Formula; Symmetry; Case; Functional; Remark; Result; experiment
ordered SnTe1.5S0.5; R-3m; -; GGA-PBEsol; -; mean density of states in a window of roughly ±0.4 eV centred on E_F 0.516 states/eV per atom; -
BaGeCO; P3m1; on the lattice of PbGeCO; r²SCAN; -; "average nearest-neighbor distance ⟨d_NN⟩ 2.057 Å; average Ba-site bond length (4 nearest neighbors) 2.435 Å"; -
PdTe2; Pbca; under 1 GPa pressure; GGA-PBEsol; -; "crystallographic density D_x 8.545 g/cc; average nearest-neighbor distance ⟨d_NN⟩ 2.697 Å; shortest interatomic distance involving Pd 2.697 Å"; PdTe2 (Cd(OH)2 (C6) type, P-3m1) at ambient pressure: density = 8.3 g/cm³ (single crystal, X-ray density)
ordered InP0.5Sb0.5; R3m; at the lattice parameters of In2PAs; GGA-PBEsol; -; "average nearest-neighbor distance ⟨d_NN⟩ 2.531 Å; average Sb-site bond length (4 nearest neighbors) 2.679 Å"; -
Sc4InAlN6; Cm; -; AM05; -; computed direct gap E_g,dir 1.344 eV; -
SrPtAs; P63/mmc; -1.2% uniaxial strain along [1-100]; PET-OMat-S (machine-learned potential); -; minimum optical phonon frequency ω_min at the Γ point (imaginary modes negative) 47.01 1/cm; -
Mg2CaSb2; P-3m1; -; RPBE; -; "elastic stiffness c13 18.75 GPa; elastic stiffness c33 63.52 GPa; elastic stiffness c44 24.88 GPa; VRH Poisson's ratio 0.229; longitudinal acoustic velocity (polycrystalline average) 4.393 km/s; speed of sound (shear waves, polycrystal) 2.606 km/s"; longitudinal speed of sound = 4.33 km/s (polycrystal), transverse speed of sound = 2.716 km/s (polycrystal)
BiSbSe3; -; atomically thin sheet; GGA-PBEsol; -; minimum optical phonon frequency ω_min at the Γ point (imaginary modes negative) 46.24 1/cm; -
AuSc3N; Pm-3m; -; GGA-PBEsol; -; mean density of states in a window of roughly ±0.2 eV centred on E_F 1.315 states/eV per atom; -
hexagonal CdSe; -; +1.6% biaxial strain parallel to (0001); LDA; -; "strain energy 3.652 meV per atom; average in-plane stress (σ_xx + σ_yy)/2 (tensile > 0) 1.428 GPa"; -
Pb2SSe; -; sheet; HSE; -; computed direct gap E_g,dir 1.851 eV; -
NbTa3TiC5; R3m; -; GGA-PBE; -; mean density of states in a window of roughly ±0.2 eV centred on E_F 0.308 states/eV per atom; -
Mg3Cd4HgSe8; Pm; -1% biaxial strain in the (010) plane; B3LYP; -; computed direct gap E_g,dir 2.265 eV; -
Ta2PdS6; C2/m; -; GGA-PBEsol; -; mean density of states in a window of roughly ±0.2 eV centred on E_F 0.154 states/eV per atom; -
ScGaN2; R3m; -; PET-OMat-S+D3(BJ) (machine-learned potential); -; volume per atom 13 Å^3/atom; -
ZnCd2Se3; P3m1; -; MACE-MPA-0 (machine-learned potential); -; volume per atom 28 Å^3/atom; -
Ruddlesden-Popper SnBa2O4; -; +3% (110) biaxial strain, out-of-plane dimension fixed; GGA-PBEsol; -; "minimum optical phonon frequency ω_min at the Γ point (imaginary modes negative) 63.27 1/cm; mean electronic dielectric constant ε_∞ 4.391; direction-averaged n(0) 2.095"; -
FeSi-type RuSi; -; -; GGA-PBEsol; -; computed band-gap energy 0.2 eV; band gap = 0.26 eV (electrical transport)
Pt3W; I4/mmm; -0.75% biaxial strain parallel to (001); r²SCAN; -; computed band-gap energy 0.0 eV; -
ordered SnHf0.5Ti0.5O3; I4mm; -; RPBE; -; computed direct gap E_g,dir 2.255 eV; -
ordered WGe0.2Si1.8; Fmm2; uniaxial strain ∥ [010]: -2.4%, transverse dimensions constant; GGA-PBE; -; "strain energy 12.39 meV per atom; stress along the uniaxial loading direction (positive for tension) -12.14 GPa"; -
ordered In0.5Ga0.5N; Pmc2_1; -1% uniaxial strain parallel to [001]; GFN1-xTB (tight binding); -; volume per atom 15 Å^3/atom; -
Ni6PtCoSi8; Pm; -; LDA; doubtful: it includes the strain energy of another functional's geometry; formation enthalpy -0.6 eV/atom; -
MoCrB4; P-6m2; -; GGA-PBEsol; -; formation enthalpy -0.5 eV/atom; -